{"compound": "ordered Cd0.2Hg0.8S", "space_group": "I-4m2", "method": "r²SCANh", "computed band gap [eV]": 0.43}
{"compound": "3R-MoSSe", "space_group": "R3m", "expt.": "MoSSe (P3m1): band gap = 1.96 eV (film, 1 layer, 13 K, scanning tunnelling spectroscopy)", "method": "LDA (VWN)", "computed band gap [eV]": 0.61}
{"compound": "KYCu2O4", "space_group": "Amm2", "method": "TPSS", "computed band gap [eV]": 0.00}
{"compound": "BiSb5Se9", "system": "two-dimensional (2D) nanosheet", "method": "DFT (PBEsol)", "computed band gap [eV]": 0.52}